With HSE06 on r2SCAN+rVV10 geometries, we obtain for polar orthorhombic (Pca21) Hf0.5Zr0.5O2 with Y on 6.25% of the cation sites and compensating vacancies on 1.56% of the O sites ((111) film at +1% biaxial strain, one quasi-random Hf15Zr15Y2O63 cell) (remark: not checked against measurements) a computed band-gap energy (counting any defect levels) of 4.9 eV.
Calculations on the tetragonal polymorph of Hf₀.₅Zr₀.₅O₂ (P42/nmc) with carbon replacing 3.12% of the host cations (fully relaxed Zr₁₆Hf₁₅CO₆₄ supercell, one special quasi-random structure) with HSE06 on r2SCAN+rVV10 geometries (remark: not checked against measurements; the tetragonal cell is distorted, and is tetragonal only on average) yield a computed band-gap energy (counting any defect levels) of 5.8 eV.
With HSE, we obtain for Y,Ge-codoped m-Hf₀.₅Zr₀.₅O₂ (P21/c), 12.5% Y and 6.25% Ge per cation site, compensating V_O on 3.12% of O sites (fully relaxed Hf₁₃Zr₁₃Y₄Ge₂O₆₂ supercell, one special quasi-random structure) (remark: not checked against measurements) a computed band-gap energy (counting any defect levels) of 5.2 eV.
With DFT-LDA, we obtain for planar-constrained hexagonal h-AlN with 33.3% of the cations replaced by Lu (on a wurtzite-phase (0001) template at -1% epitaxial strain, single quasirandom Al₃₂Lu₁₆N₄₈ supercell) (remark: the same calculation in HSE06 missed its lab check) a computed band-gap energy (counting any defect levels) of 1.3 eV.
Calculations on Hf₀.₅Zr₀.₅O₂ (polar orthorhombic Pca2₁) doped with Mg on 3.12% of the cation sublattice and charge-balanced by vacancies on 1.56% of O sites ((111) thin film, in-plane biaxial strain -2%, one Zr₁₆Hf₁₅MgO₆₃ quasirandom supercell, homogeneous ferroelectric switching with the path passing through the tetragonal polymorph) with HSE06 on r2SCAN+rVV10 geometries (remark: the tetragonal structure is distorted) yield a computed band-gap energy (at the transition state) of 5.6 eV.
With HSE06 on r2SCAN+rVV10 geometries, we obtain for m-Hf₀.₅Zr₀.₅O₂ (space group P21/c) with substitutional Ga at 3.12% of cation sites and F at 1.56% of anion sites (fully relaxed Zr₁₆Hf₁₅GaO₆₃F supercell, one special quasi-random structure) (remark: not checked against measurements) a computed band-gap energy (counting any defect levels) of 5.3 eV.
Calculations on the 180° domain wall on (100) in polar orthorhombic (Pca21) HfO₂ (half-cell-shifted polar layers with the tetragonal pattern kept, -1% in-plane biaxial strain, plane ⊥ polar axis) with HSE06 on r2SCAN+rVV10 geometries (remark: not checked against measurements) yield a computed band-gap energy (of a single domain, on the supercell's k-mesh) of 6.1 eV, a computed band-gap energy (with the walls, on the supercell's k-mesh) of 6.1 eV, a VBM shift relative to a single domain of 0.05 eV and an Ec − Ec(single domain) of -0.02 eV.
Calculations on a 4-layer stack of H-MoTe2 in AbA CaC AbA BaB stacking (sites lettered from the bottom, anions in capitals) with rev-vdW-DF2 with spin-orbit coupling (remark: not checked against measurements) yield a computed band-gap energy of 0.8 eV.
With r2SCAN+rVV10, we obtain for a 180° ferroelectric domain wall lying in the (101̄0) plane of wurtzite ZnO (IDB* (zigzag) inversion domain wall, biaxial strain -2% normal to the polar axis) (remark: not checked against measurements; small changes of the gap are unreliable) a computed band-gap energy (of a single domain, on the supercell's k-mesh) of 1.2 eV, a computed band-gap energy (with the walls, on the supercell's k-mesh) of 1.2 eV, a VBM shift relative to a single domain of 0.06 eV and an Ec − Ec(single domain) of 0.04 eV.
Calculations on monoclinic (P21/c) Hf0.5Zr0.5O2 with Ba on 3.12% of the cation sites and compensating vacancies on 1.56% of the O sites (stress-free, one quasi-random Zr16Hf15BaO63 cell) with HSE (remark: not checked against measurements) yield a computed band-gap energy (counting any defect levels) of 5.4 eV.
With HSE, we obtain for monoclinic (P21/c) Hf0.5Zr0.5O2 with Al on 6.25% of the cation sites, Si on 3.12% of the cation sites and compensating vacancies on 1.56% of the O sites (stress-free, one quasi-random Zr15Hf14Al2SiO63 cell) (remark: not checked against measurements) a computed band-gap energy (counting any defect levels) of 5.5 eV.
Calculations on orthorhombic Zr₃N₄ with r2SCAN+rVV10//rev-vdW-DF2 (remark: on a k-mesh that can miss the band edges) yield a computed band-gap energy of 1.4 eV. In experiments on Zr3N4 (Pnma), the band gap is 1.8 eV (optical absorption).
With GGA-PBEsol, we obtain for the tetragonal polymorph of HfO₂ (P42/nmc) with tellurium replacing 12.5% of the host cations (fully relaxed Hf₂₈Te₄O₆₄ supercell, one special quasi-random structure) (remark: not checked against measurements; the tetragonal cell is distorted, and is tetragonal only on average) a computed band-gap energy (counting any defect levels) of 3.4 eV.
Calculations on perovskite SrTiO3 with 1 Ba for Sr in 4 formula units (stress-free, space group Pm) with GGA-PBEsol (remark: not checked against measurements; a lower form of the perovskite cell exists) yield a computed band-gap energy of 2.0 eV.
With HSE06 on r2SCAN+rVV10 geometries, we obtain for ZrO₂ (polar orthorhombic Pca2₁) doped with Mg on 3.12% of the cation sublattice and charge-balanced by vacancies on 1.56% of O sites ((111) epitaxial film, +1% biaxial strain, alloy modeled by one Zr₃₁MgO₆₃ SQS) (remark: not checked against measurements) a computed band-gap energy (counting any defect levels) of 5.1 eV.
Calculations on wurtzite Al₀.₇₅Sc₀.₂₅N:Zr with 6.25% cation-site substitution and 2.08% of cation sites vacant for charge compensation ((0001) epitaxial film, -1% biaxial strain, alloy modeled by one Al₃₂Sc₁₂Zr₃N₄₈ SQS) with DFT-LDA (remark: the same calculation in HSE06 missed its lab check) yield a computed band-gap energy (counting any defect levels) of 2.4 eV.
Calculations on Al-substituted rutile TiO₂ (8-f.u. supercell, 2 Al_Ti, 1 oxygen vacancy) (lowest arrangement found, (110) film strained 50% of the way to the lattice of SnO2, space group P1) with DD-PBE0 on r2SCAN+rVV10 geometries (remark: not checked against measurements) yield a computed band-gap energy of 3.8 eV.
With HSE06 on r2SCAN+rVV10 geometries, we obtain for ZrO₂:Ge (Pca2₁, Ge on 6.25% of cation sites) (on a (111) polar-phase template at -1% epitaxial strain, in its own energetically favored orientation, one Zr₃₀Ge₂O₆₄ quasirandom configuration) (remark: not checked against measurements) a computed band-gap energy (counting any defect levels) of 5.5 eV.
With r²SCAN, we obtain for polar orthorhombic (Pca2_1) HfO₂, La on 6.25% of cation sites, Sc on 6.25% of cation sites, compensating O vacancies on 3.12% of O sites (fully relaxed Hf₂₈La₂Sc₂O₆₂ supercell, one special quasi-random structure) (remark: not checked against measurements) a computed band-gap energy (counting any defect levels) of 4.0 eV.
Calculations on HfO₂ (polar orthorhombic Pca2₁) doped with Gd on 6.25% of the cation sublattice and charge-balanced by vacancies on 1.56% of O sites ((111) epitaxial film, 0% biaxial strain, alloy modeled by one Hf₃₀Gd₂O₆₃ SQS) with GGA-PBEsol (remark: not checked against measurements; 4f levels left out) yield a computed band-gap energy (counting any defect levels) of 3.4 eV.
With HSE06 on r2SCAN+rVV10 geometries, we obtain for Gd,Ce-codoped m-HfO₂ (P21/c), 6.25% Gd and 3.12% Ce per cation site, compensating V_O on 1.56% of O sites (fully relaxed Hf₂₉Gd₂CeO₆₃ supercell, one special quasi-random structure) (remark: not checked against measurements; 4f levels left out) a computed band-gap energy (counting any defect levels) of 3.6 eV.
Calculations on polar orthorhombic (Pca21) ZrO2 with La on 12.5% of the cation sites and Nb on 12.5% of the cation sites (stress-free, one quasi-random Zr24La4Nb4O64 cell) with HSE06 on r2SCAN+rVV10 geometries (remark: not checked against measurements; the polar phase is strongly distorted) yield a computed band-gap energy (counting any defect levels) of 4.7 eV.
With LDA on r2SCAN+rVV10 geometries, we obtain for bulk wurtzite Al0.75Y0.25N (ordered alloy with zigzag chains of the rarer cation, stress-free) (remark: not checked against measurements) a computed band-gap energy of 2.8 eV.
With HSE06 on r2SCAN+rVV10 geometries, we obtain for wurtzite Ga0.75Sc0.25N with compensating vacancies on 4.17% of the cation sites and compensating vacancies on 4.17% of the N sites (stress-free, one quasi-random Ga34Sc12N46 cell) (remark: this method missed its lab check) a computed band-gap energy (counting any defect levels) of 2.6 eV.